{"formula": "Bi3O2S2Cl", "sg": "P4/nmm", "case": "gap: HSE06, wavelength: 589, thickness: 500", "xc": "HSE06, changed by as much as spin-orbit coupling changes PBE's", "theoretical fundamental gap including spin–orbit effects [eV]": 0.76}
{"formula": "ZnBeNi2", "sg": "P4/mmm", "xc": "GGA-PBEsol", "room-temperature resistivity [μΩ cm]": 4.2}
{"formula": "PdTi6Sb", "sg": "Pm-3", "xc": "r²SCAN", "crystal density [g/cm³]": 6.38, "E_hull (compound itself excluded from the hull) [meV/atom]": 5, "cohesive energy [eV per atom]": 4.73, "D(EF) [per eV per atom]": 0.76}
{"formula": "Ti2HgSi2N5", "sg": "R-3m", "xc": "GGA-PBEsol", "crystal density [g/cm³]": 6.01, "D(EF) [per eV per atom]": 0.16}
{"formula": "SbN2F7", "sg": "Cm", "xc": "HSE", "theoretical VBM–CBM gap [eV]": 7.01}
{"formula": "Ba2ZrTiS6", "sg": "I4/m", "xc": "HSE", "theoretical VBM–CBM gap [eV]": 1.22}
{"formula": "CuAl2-type In2Cu", "sg": "I4/mcm", "xc": "r²SCAN", "r2SCAN logarithmically averaged phonon energy ħω_log [meV]": 9.7, "London magnetic penetration depth of the defect-free crystal from r2SCAN [nm]": 27, "ξ0 (clean limit, r2SCAN) [nm]": 1171, "superconducting gap variation over the Fermi surface (r2SCAN) [%]": 42, "r2SCAN product λ⟨ω²⟩ of EPC constant and mean square phonon frequency [meV²]": 69}
{"formula": "ThZnN2", "sg": "Cmc21", "xc": "r2SCAN, of the electrons alone", "birefringence": 0.019, "optical refractive index": 2.681}
{"formula": "TaInPb2O6", "sg": "R3", "xc": "a calculation of effective masses (r2SCAN on HSE06's structure, without spin-orbit coupling)", "averaged hole mass from the r2SCAN meta-GGA [m₀]": 1.76, "electron density-of-states effective mass [m₀]": 0.84, "electron effective mass in the lightest direction [m₀]": 0.38, "m*e along the heaviest axis [m₀]": 0.41, "energy of the next band above the CBM at the same k-point, relative to the CBM [eV]": 1.20, "hole density-of-states effective mass [m₀]": 4.89}
{"formula": "NbO2F", "sg": "Pma2", "xc": "the Bethe-Salpeter equation (on r2SCAN's bands)", "S1 exciton binding energy (BSE) [eV]": 0.570, "energy of the first bright exciton relative to the lowest singlet exciton [meV]": 345, "total oscillator strength per unit volume of the lowest-energy bright exciton [per nm³]": 2.23, "f_osc (first bright exciton, optimal polarization) [per nm³]": 6.7, "singlet–triplet energy gap ΔEST [meV]": 6.6}
{"formula": "2H-PbI2", "sg": "P-3m1", "xc": "PBEsol, harmonic", "lowest Γ-point optical phonon frequency (PBEsol, negative if imaginary) [cm-1]": 62, "GGA-PBEsol frequency of the top Gamma-point phonon excluding the LO shift [cm-1]": 113, "PBEsol-calculated frequency of the lowest-lying cell-doubling phonon (negative for an unstable mode) [cm-1]": 11, "most negative phonon frequency (PBEsol, 0 if no imaginary modes) [cm-1]": 0, "maximum phonon frequency (PBEsol) [cm-1]": 123, "PBEsol mean phonon frequency ⟨ω⟩ [cm-1]": 63, "measured": "PbI2 (layered hexagonal, P-3m1): highest zone-centre phonon = 94.1 cm⁻¹ (film, 300 K, Raman)"}
{"formula": "SnCu2BaS4", "sg": "P3121", "xc": "r2SCAN, averaged at 300 K", "mean hole effective mass mh* [m₀]": 1.19}
{"formula": "PbI4", "sg": "I-42m", "xc": "r²SCAN", "Vzz(I) [10²¹ V/m²]": 87.14, "field-gradient asymmetry (Vxx − Vyy)/Vzz at the I nucleus": 0.11, "¹²⁷I quadrupolar coupling constant CQ [MHz]": 1449.6}
{"formula": "LiNaSO4", "sg": "P1", "xc": "r²SCAN", "remark": "without LO-TO splitting", "highest optical phonon frequency at Γ [cm-1]": 1137}
{"formula": "KTlCl2", "sg": "I4/mmm", "xc": "HSE", "theoretical VBM–CBM gap [eV]": 3.93}
{"formula": "Ac2ZnO4", "sg": "P4/nmm", "xc": "r²SCAN", "separation ΔE between the top valence band and the next lower band at the hole band edge [eV]": 0.00, "minimum energy separation to the next conduction band for states near the CBM [eV]": 0.49, "smallest energy separation to the next band among states near the valence band maximum [eV]": 0.00}
{"formula": "CoYBN", "sg": "P4/nmm", "xc": "linear response in PBEsol", "λep": 0.11}
{"formula": "antiperovskite Rb3AuO", "sg": "Pm-3m", "xc": "r2SCAN with spin-orbit coupling", "spin-orbit split-off energy ΔSO (r2SCAN) [eV]": 0.004, "valence-band-edge spin splitting calculated with r²SCAN [meV]": 0.000, "valence-band-edge Rashba constant calculated with r²SCAN [eV Å]": 0.00, "conduction-band-edge spin splitting calculated with r²SCAN [meV]": 0.000, "Rashba parameter at the conduction band minimum (r2SCAN) [eV Å]": 0.00}
{"formula": "Sc4GeAs3", "sg": "Pm-3m", "xc": "r²SCAN", "average volume per atom [Å3/atom]": 20.6}
{"formula": "ScAuO2", "sg": "R-3m", "xc": "HSE", "theoretical VBM–CBM gap [eV]": 2.91}
{"formula": "cubic pyrochlore AgSbO3", "xc": "r²SCAN", "net magnetization [μB/atom]": 0.00}
{"formula": "InTaP2O8", "sg": "P21/c", "xc": "r²SCAN", "crystal density [g/cm³]": 4.07, "E_hull (compound itself excluded from the hull) [meV/atom]": 51, "cohesive energy [eV per atom]": 5.77}
{"formula": "RhI2Br", "sg": "C2/m", "xc": "r2SCAN+D4, averaged at 300 K", "mean hole effective mass mh* [m₀]": 2.82}
{"formula": "CoNb2B4", "sg": "C2/m", "xc": "r²SCAN", "crystal density [g/cm³]": 7.27, "cohesive energy [eV per atom]": 6.73, "D(EF) [per eV per atom]": 0.284}